La2Ni2In (P4/mbm): calculated and measured properties

Band gap. Calculations give 0.00 eV with r²SCAN, 0.00 eV with optB88-vdW, 0.00 eV with SCAN, 0.00 eV with PBE, 0.00 eV with r2SCAN+rVV10, 0.00 eV with WC, 0.00 eV with LAK, 0.00 eV with LDA, 0.00 eV with vdW-DF and 0.00 eV with PBEsol. Measurements give 0 eV (tetragonal Mo2FeB2 type, metallic, no gap).

Electron-phonon coupling. Calculations give 0.71 with r²SCAN. Measurements give 0.46 (single crystal, by McMillan's formula, McMillan equation).

Resistivity at 300 K. Calculations give 67 μΩ cm with r²SCAN. In the lab it is 63 μΩ cm (tetragonal Mo2FeB2 type, single crystal, along c, 300 K, electrical transport).